Cd7P10 (Fdd2): theory against experiment

### Volume
| source | value | notes |
|---|---|---|
| DFT-r2SCAN | 21.86 Å³/atom | calculated |
| r2SCAN+rVV10 | 21.53 Å³/atom | calculated |
| expt. | 21.49 Å³/atom | diffraction |